compound & space group & case & experiment & functional & result \\
\hline
trigonal rubidium indium molybdate & #164 & - & - & DFT (r2SCAN) & electronic permittivity by r2SCAN 2.88 \\
delafossite cuprous ferrite & - & - & highest zone-centre phonon = 692 cm⁻¹ (delafossite 3R rhombohedral, single crystal, 300 K, polarized micro-Raman) & hybrid DFT (HSE06) & highest vibration at Γ, without the longitudinal shift, in HSE06 697 cm⁻¹; scattering efficiency of the strongest Raman line above 50 cm⁻¹ in HSE06 984.3 10⁻⁹ per cm and steradian; scattering efficiency of all the Raman lines above 50 cm⁻¹, longitudinal ones aside, in HSE06 1284.0 10⁻⁹ per cm and steradian; share of the strongest Raman line in the spectrum's area, in HSE06 77 %; frequency of the strongest Raman line in HSE06 697 cm⁻¹ \\
SnTe & Pnma & temperature: 600, bands: hse06, carriers: electrons, doping: 19 & - & perturbation theory (r2SCAN) & electronic permittivity, as AMSET was given it 20.2 \\
TiBaOF₄ & Pbcn, no. 60 & - & - & hybrid DFT (HSE06) & formation energy -3.72 eV per atom \\